formula, space group, case, theory, remark, result, lab value
Ca2ZrO4, Pbam, (010) surface, the study of adsorption in HSE06 (starting from r2SCAN's structures), -, F adsorption energy (HSE06) 0.828 eV, -
hexagonal Cu3Sn intermetallic, P6_3/mmc, -, r2SCAN+rVV10, -, Wulff shape elongation 1.1; flatness of the equilibrium crystal habit 1; fraction of the Wulff shape covered by the predominant {hkl} family 42 %; average surface energy of the equilibrium crystal shape 1.298 J m⁻²; E_f of a 5 nm nanoparticle 0.147 eV/atom; Wulff shape sphericity Ψ 0.95, -
rhombohedral boron monoselenide, R-3m, -, HSE06+D3, -, calculated energy band gap 2.43 eV, -
LuSnF7, P21/c, -, "the study of doping limits (r2SCAN, against HSE06's band edges)", -, n-type doping limit below the CBM 1.15 eV, -
Ba3CaGe2, Ibam, -, r2SCAN+rVV10, -, calculated density 4.48 g/cm³; decomposition energy (negative if stable) 48 meV per atom; cohesive energy (E_coh) 3.48 eV/atom, -
monoclinic neodymium tin telluride (Nd5SnTe5), C2/m, -, r2SCAN+rVV10, 4f levels left out, calculated energy band gap 0.00 eV, -
CdIn2SiAs4, I-42m, Co on Si's site, "the study of a defect (r2SCAN+rVV10, against HSE06's band edges)", -, "defect formation energy E_f (EF at midgap, most favorable chemical potentials) 2.15 eV", -
monoclinic strontium iridium oxide (Sr3IrO6), P2_1/c, -, r²SCAN, -, Wulff shape elongation 1.02; fraction of the Wulff shape covered by the predominant {hkl} family 23 %; average surface energy of the equilibrium crystal shape 1.119 J m⁻²; E_f of a 5 nm nanoparticle -2.161 eV/atom; Wulff shape sphericity Ψ 0.94, -
tetragonal MnGa2 intermetallic, P4/mmm, -, r²SCAN, -, cell volume per atom 16.3 Å^3/atom, -
hexagonal niobium cobalt germanide (Nb2Co3Ge), P6_3/mmc, "(10-13) facet, no spin", GGA-PBEsol, -, specific surface energy 2.61 J m⁻², -
monoclinic potassium chromium oxide (K2CrO3), C2/c, -, r²SCAN, -, modulus of rigidity (G) 28 GPa; E 73 GPa, -
rhombohedral strontium europium rhodium oxide (Sr3EuRhO6), R-3c, -, r²SCAN, -, compression modulus 115 GPa, -
tetragonal In2ZnGeN4, I-42m, -, derived from a search for surface states (r2SCAN), may differ on a face or cut of like energy, semilocal Eg(surface)/Eg(bulk) 86 %, -
PtSnTe, P213, -, r²SCAN, -, compression modulus 107 GPa, -
monoclinic potassium indium sulfide (KIn5S8), C2/m, -, HSE, -, calculated energy band gap 2.33 eV, -
rhombohedral strontium bismuth telluride (SrBi2Te4), R-3m, -, HSE, -, magnetic moment 0.00 μB/atom, -
hexagonal lithium strontium phosphide (LiSrP), P6_3/mmc, (10-11) facet, r²SCAN, -, specific surface energy 0.75 J m⁻², -
KTlS, P21/m, (011) surface, r2SCAN+rVV10, -, specific surface energy 0.27 J m⁻², -
tetragonal Cd2TeSe, P-4m2, -, r²SCAN, -, ion-clamped dielectric constant (r²SCAN) 7.11, -
chalcopyrite SnMgAs2, I-42d, -, r2SCAN+rVV10, -, calculated Eg^dir 1.01 eV, -
GdCuS2, P21/c, -, r2SCAN+rVV10, -, formation energy per atom -1.61 eV/atom, -
trigonal VTi3C2Sb2, P3m1, -, r²SCAN, -, cell volume per atom 14.5 Å^3/atom, -
tetragonal magnesium cadmium telluride (MgCdTe2), P-4m2, -, a fit to the RPA's screening (on r2SCAN's bands), -, screening wave vector 1.11 Å⁻¹, -
tetragonal Sr5Cd3 intermetallic, I4/mcm, (001) facet, r²SCAN, "on the Cd side of (001), next to Cd and Sr", "EFS(H2 dissociation, adjacent fragments, r²SCAN) -0.73 eV", -
orthorhombic ZrGe2O6, Pbcn, -, LDA, -, formation energy per atom -2.61 eV/atom, -
hexagonal potassium zinc phosphide (KZnP), P6_3/mmc, -, r²SCAN, -, formation energy per atom -0.59 eV/atom, -
orthorhombic zinc tantalum nitride (Zn2TaN3), Cmc2_1, -, DD-RSH-CAM with spin-orbit coupling, -, calculated energy band gap 4.02 eV, "Zn2TaN3 (alloy, P63mc): band gap = 2.4 eV (film, UV-Vis absorption)"
orthorhombic strontium metatantalate, Pbam, -, HSE, -, calculated Eg^dir 5.20 eV, "SrTa2O6 (orthorhombic, Pnma): band gap = 4.4 eV"
rhombohedral Y2TeSe, R3m, -, r2SCAN+rVV10, -, calculated energy band gap 0.00 eV, -
tetragonal PtCuAl4 intermetallic, P4/mmm, (001) facet, r²SCAN, -, specific surface energy 1.65 J m⁻², -
LaGaTe2, P21/m, -, r2SCAN+rVV10, -, cell volume per atom 29.4 Å^3/atom, -
Y4BiTe3, R-3m, -, r2SCAN+rVV10, -, calculated density 6.67 g/cm³; decomposition energy (negative if stable) 24 meV per atom; cohesive energy (E_coh) 4.88 eV/atom; N(EF) 0.50 per eV per atom, -